Computed values

Crystal	Symmetry	Case	Theory	Remark	Result	measured
CaMnO2	Pmmm	(3,3) superlattice	r2SCAN	-	largest local magnetic moment (spin contribution) 4.538 μB	-
Cs2NiRhS4	P2/c	(2,2) superlattice	r2SCAN	-	cell volume per atom 22.3 Å³/atom	-
NbSeS	R3m	1 + 1 superlattice	HSE06+D3(BJ)	-	theoretical bandgap energy 0.00 eV	-
Pb3SnSeSTe2	Cm	(1,1) superlattice	r2SCAN	-	average electron effective mass 0.22 m0	-
Hf4Cr2ZnCd	Pmmm	(1,1) superlattice	PBEsol	-	Debye temperature from elastic wave velocities 263.2 K	-
TiO2-II	Pbcn	-	r2SCAN	-	theoretical bandgap energy 3.01 eV	TiO2 (Pbcn): band gap 3.18 eV (powder, nanostructure, valence-loss EELS and UV-VIS diffuse reflectance)
B27 TiSi	-	-	SCAN	-	theoretical bandgap energy 0.00 eV	band gap 0 eV (metallic, no gap)
NaSrSb	F-43m	-	PBEsol	-	formation energy per atom -0.77 eV per atom	-
MoRuSi	Pnma	-	PBEsol	-	formation energy per atom -0.43 eV per atom	-
Pb3SeSI2	P2/m	2 + 2 superlattice	PBEsol	-	cell volume per atom 34.7 Å³/atom	-
Pb2CdS3	Immm	-	r2SCAN	-	formation energy per atom -0.69 eV per atom	-
CoNi	P4/nmm	(2,2) superlattice	LDA (VWN)	-	net magnetic moment μ 1.08 μB per atom	Co0.5Ni0.5 (alloy, fcc, Fm-3m): saturation moment per atom 1.173 μB (298 K)
Al4N2PAs	Amm2	-	MS1	-	density of states within about 0.4 eV of the Fermi energy 0.096 states/eV per atom	-
HfZrNb4N2	P4mm	1 + 1 superlattice	r2SCAN	-	ρ_calc 9.119 g cm⁻³; mean nearest-neighbour distance 2.323 Å; a-axis length 3.297 Å; c lattice constant 11.21 Å; average bond length from Hf to its 5 closest atoms 2.299 Å; average bond length from Zr to its 5 closest atoms 2.310 Å	-
Al2SnBi2	I4/mmm	-	HSE06	doubtful: it includes the strain energy of another functional's geometry	formation energy per atom 0.23 eV per atom	-
HfLi2Au2Hg	Cm	-	HISS	-	theoretical bandgap energy 0.00 eV	-